Computed values

Formula & Space group & Case & Functional & Remark & Result & experimental value \\
\hline
SnHfS$_4$ & C2/m & neutral S$_{i}$, pure-element reservoirs, 36-atom supercell & optB88-vdW & doubtful: it includes the strain energy of another functional's geometry & formation enthalpy 0.82 eV & - \\
Be2CuGaSe4 & I-42m & - & TASK & - & calculated VBM–CBM gap 2.24 eV & - \\
ordered Ge$_{0.5}$Si$_{0.5}$C & Ama2 & - & PBEsol & - & calculated VBM–CBM gap 0.00 eV & - \\
Sr2ZrGeO6 & Fm-3m & Sb substituting for Ge, 1 in 4 & r²SCAN & doubtful & energy of substitution 3.90 eV & - \\
CdAg$_2$P$_2$S$_6$ & C2/c & free-standing 2D crystal, 2L & r2SCAN+D3(BJ) & - & calculated direct band gap 2.341 eV & bulk CdAg2P2S6 (C2/c): band gap = 2.49 eV (298 K, diffuse reflectance) \\
Al$_4$Ga$_2$AsSb$_5$ & C2 & neutral V$_{Sb}$ (site 1 of 5), 36-site supercell & DD-RSH-CAM & doubtful: a hybrid seldom loses a moment, so this one has probably kept a false state from its start & net spin magnetisation per cell 0.000 μB; largest local magnetic moment (spin contribution) 0.000 μB & - \\
SnPbTe$_2$ & - & film, in (11$\bar{2}$0) orientation,, t$_{film}$ ≈ 9 Å, surface ∥ parent {110}_cubic & HISS & - & calculated VBM–CBM gap 1.05 eV & - \\
Bi$_2$Sc$_4$O & I4/mmm & - & HSE06 & - & calculated VBM–CBM gap 0.00 eV & - \\
NbPd6Zn & P4/mmm & - & r²SCAN & - & unit-cell edge length a 3.921 Å; c-axis lattice parameter 7.759 Å; ρ$_{calc}$ 11.09 g/cm³; average distance from each atom to its closest neighbor 2.752 Å; Nb–neighbour distance averaged over the 12 closest atoms 2.755 Å & - \\
NbHf$_3$C$_2$Si$_2$(11$\bar{2}$0) surface & P3m1 & 8.0 Å thick & optB88-vdW & doubtful: it includes the strain energy of another functional's geometry & γ$_{surf}$ 2.43 J/m2 & - \\
AlCo$_6$Fe$_5$ & Immm & - & r²SCAN & - & E$_f$ -0.29 eV atom⁻¹ & - \\
ZnPd$_2$LaMg(100) surface & I$\bar{4}$m2 & 8.0 Å thick & r²SCAN & - & γ$_{surf}$ 1.12 J/m2 & - \\
AgVZr & P4/nmm & - & PBEsol & - & lowest q = 0 optical phonon frequency ν$_{opt}$ (minus sign if imaginary) 65.99 1/cm & - \\
HfCrCN & P4/mmm & - & r²SCAN & - & density of electronic states g(E) within roughly 0.4 eV on either side of the Fermi level 0.118 states/eV per atom; largest local magnetic moment (spin contribution) 2.505 μB & - \\
Ge2PtS2Te2 & C2/m & sheet, 1 layer & r²SCAN & doubtful: it includes the strain energy of another functional's geometry & E$_f$ -0.28 eV atom⁻¹ & - \\
Ta3W3Mo & R3m & V substituting for Mo, 1 in 4 & MACE-MPA-0 (machine-learned potential) & - & energy of substitution 0.28 eV & - \\